Calculated properties

## AlNaSiS4 (I-4, no. 82)
MS0 results
remark: doubtful
me*: 0.76 m_e

## Zn4CuAg (C2/m, no. 12)
PET-OMat-S (machine-learned potential) results
cell volume per atom: 14.7 Å³/atom

## C8H7BrS2 (P-1, no. 2)
TASK results
calculated bandgap: 1.77 eV

## Pb3U (P4/mmm, no. 123)
PBEsol results
calculated bandgap: 0.00 eV
experiment: Pb3U (Pm-3m): band gap = 0 eV (a metal, no gap)

## Cu6Pt5Ni3Co2 (P1, no. 1), P1 order with 47% unlike pairs
r²SCAN results
formation energy per atom: -0.02 eV per atom

## In2CuAg (P-6m2, no. 187)
HISS results
DOS within ~0.2 eV of EF: 0.252 states/eV per atom

## Ag2Zn3Pd4 (Immm, no. 71)
r²SCAN results
DOS within ~0.2 eV of EF: 0.270 states/eV per atom

## GaAlSc6O (P4_2/mmc, no. 131)
optB88-vdW results
calculated bandgap: 0.00 eV

## GaTi2Mg (I-4m2, no. 119)
r²SCAN results
cell volume per atom: 17.1 Å³/atom

## Cu2MoTaTi2 (P4mm, no. 99)
r²SCAN results
cell volume per atom: 14.9 Å³/atom

## Mg2SnCdTe4 (I-4, no. 82)
PBE0 results
calculated minimum direct energy gap: 2.670 eV
median energy of optical transitions: 5.056 eV

## Co4TiGe3 (I4/mmm, no. 139), +2.4% biaxial strain in the (001) plane
PET-OMat-S (machine-learned potential) results
strain energy: 6.801 meV per atom
average in-plane stress (tensile positive): 3.961 GPa

## Ir6SnGe (P4/nbm)
MS1 results
remark: doubtful: it includes the strain energy of another functional's geometry
ΔE relative to the I-42m configuration: -8.490 meV per atom

## CdK2GeTe4 (I-42m, no. 121)
MACE-MPA-0 (machine-learned potential) results
bulk modulus: 15 GPa

## CaNaSb (F-43m, no. 216)
PBEsol results
absorption edge at α = 10 μm⁻¹: 2.018 eV
R(589 nm): 34.72 %
optical constant n at 589 nm: 3.751
k (589 nm): 0.643
optical constant n at 193 nm: 0.902
k (193 nm): 1.493

## AlHf3 (Pm-3n, no. 223), on the lattice of Nb3Al
HSE06 results
DOS within ~0.2 eV of EF: 0.753 states/eV per atom
arithmetic mean of the Voigt and Reuss shear moduli: 80.48 GPa
polycrystalline Young's modulus (Hill): 213.4 GPa
elastic constant C11: 347.6 GPa
elastic constant C12: 132.2 GPa
elastic constant C44: 66.13 GPa

## In2Au5Cu (Pmm2, no. 25), -1% biaxial strain in the (010) plane
r²SCAN results
strain energy: 0.873 meV per atom
average in-plane stress (tensile positive): -0.691 GPa

## GaCo7 (I4/mmm, no. 139)
MACE-MPA-0 (machine-learned potential) results
remark: without LO-TO splitting
highest optical phonon frequency at Γ: 236 cm-1

## Mg2FeTaN4 (P2/m)
HSE06 results
remark: not the ground state
largest local spin magnetic moment μ_spin: 1.071 μ_B

## C6H2B2Cl2O4 (P-1, no. 2), at 1 GPa
rVV10 results
softest optical mode frequency at q = 0 (negative if unstable): 70.32 cm-1

## Na4SrCSe (P-6m2)
PBEsol results
cell volume per atom: 24.3 Å³/atom

## Al6CoFeCr4 (Amm2, no. 38), on the lattice of FeRu4CoAl6
r²SCAN results
remark: doubtful
DOS within ~0.4 eV of EF: 0.349 states/eV per atom
spin polarization ratio near the Fermi energy: -42.16 %
largest local spin magnetic moment μ_spin: 2.968 μ_B

## TaNbAs2P2 (Pm)
PBEsol results
lattice parameter a: 7.628 Å
lattice parameter b: 3.304 Å
cell parameter along the c axis: 8.522 Å
density: 8.086 g/cm³
average distance from each atom to its closest neighbor: 2.507 Å
cell angle beta (conventional cell): 111.8 degrees

## Cd3Mn2Zr (P4/mmm, no. 123)
r²SCAN results
calculated bandgap: 0.00 eV

## Pb3Mg2S3Se2 (R-3m, no. 166)
PET-OMat-S (machine-learned potential) results
remark: without LO-TO splitting
highest optical phonon frequency at Γ: 294 cm-1

## Bi3CuAg8 (P3m1, no. 156)
MS-B86bl results
remark: doubtful
DOS within ~0.4 eV of EF: 0.356 states/eV per atom

## WSiO4 (Pmm2, no. 25), Pmm2 order with 40% unlike pairs
vdW-DF results
remark: doubtful: it includes the strain energy of another functional's geometry
ΔE relative to the I41md configuration: -33.80 meV per atom

## LiNaFr2Se2 (P-4m2, no. 115), -1.5% uniaxial strain along [100]
HSE06 results
cell parameter along the c axis: 8.261 Å
density: 5.370 g/cm³
average distance from each atom to its closest neighbor: 3.117 Å
min. Na–1NN distance: 2.832 Å
longest Na bond length in the first coordination shell: 2.857 Å
average transverse strain: 0.402 %

## NiPd2CoSi4 (Pm, no. 6)
MACE-MPA-0 (machine-learned potential) results
softest optical mode frequency at q = 0 (negative if unstable): 98.71 cm-1

## ZnAgPO4 (I-4, no. 82)
HSE06 results
cell volume per atom: 14.0 Å³/atom
experiment: ZnAgPO4 (P21/c): volume = 14.08 Å³/atom (296 K, diffraction)

## ScAg5 (C2/m), +2% biaxial strain in the (010) plane
r²SCAN results
remark: doubtful
strain energy: 1.692 meV per atom

## Hg3ZnMg2O6 (C2/m, no. 12)
HSE06 results
calculated bandgap: 2.89 eV